Simulation summary

| crystal | symmetry | method | remark | calculated bandgap energy [eV] | experiment |
|---|---|---|---|---|---|
| ordered In0.75Al0.25As | P-43m | HSE06 | - | 1.04 | - |
| ScAsSe2S | Pnma | evGW0 | - | 1.66 | - |
| Y4Ni3ZrO14 | R-3m | r²SCAN+U | - | 0.87 | - |
| Mg2GaSbTe2 | P3m1 | G0W0 with spin-orbit coupling | - | 1.09 | - |
| La2MgO4 | Cmce | HSE06 | - | 4.67 | - |
| Ba2SrTe3 | Immm | evGW0 | - | 3.30 | - |
| CuTaVO6 | P2_1/c | HSE06 | - | 3.35 | - |
| PtGeTe | P2_13 | HSE06 | - | 0.48 | - |
| CaZr2O2N2 | Cmc2_1 | rev-vdW-DF2 | - | 1.50 | - |
| MgRh3Zn2 | P-3m1 | PBEsol | - | 0.00 | - |
| monoclinic BaIrO3 | C2/m | r2SCAN | - | 0.00 | BaIrO3 (9R, C2/m): optical gap = 0.15 eV (single crystal, approximate, gap opening below the 180 K magnetic transition) |
| NdSBr | P2_1/c | GW (G0W0 from r²SCAN) | 4f levels left out | 4.31 | - |
| dittmarite-type KMgPO4·H2O | - | HSE06 | - | 6.96 | - |
| HgCdAs2P2 | C222 | HSE06 | - | 0.73 | - |
| GaAlI4 | Pna21 | HSE06 | - | 3.63 | - |
| LuBeCrO4 | Pnma | HSE06 | - | 5.04 | - |
| Ba2SiSb4 | I-42d | r2SCAN | - | 0.31 | - |
| AgCd2InSb4 | Pc | HSE06 | - | 0.23 | - |
| Mg4Ga3Al | I4/mcm | r2SCAN | - | 0.00 | - |
| Hf2Ru3Sb2 | R3m | an optimally tuned hybrid with spin-orbit coupling | - | 0.76 | - |
| LiBiGeS4 | P4/nnc | HSE06 | - | 2.15 | - |
| Cs3Rb5(SH)4I4 | P4 | HSE06 | - | 4.35 | - |
| HfSnO4 | Pmn2_1 | HSE06 | - | 4.11 | - |
| NF3 | P2_13 | HSE06 | - | 8.89 | - |
| CdTa2O6 | Pmn21 | r²SCANh | - | 4.14 | - |
| Cs3Sb2Br9 | P-3m1 | HSE06 | - | 2.38 | optical gap = 2.31 eV (layered vacancy-ordered perovskite, powder, UV-vis reflectance) |
| BiGeAsO6 | P312 | DD-RSH-CAM with spin-orbit coupling | - | 4.12 | - |
| Ti5V2O13 | P-1 | r²SCAN+U | - | 1.22 | - |
| BeGaAlTiO6 | Cm | PBEsol | - | 2.56 | - |
| wurtzite AlN | - | GW (G0W0 from r²SCAN) | - | 6.41 | band gap = 6.28 eV (hexagonal, 0 K) |
| ThAsH | P-6m2 | HSE06 | - | 0.85 | - |
| KGa2(N3)N2 | Cmc2_1 | HSE06 | - | 3.20 | - |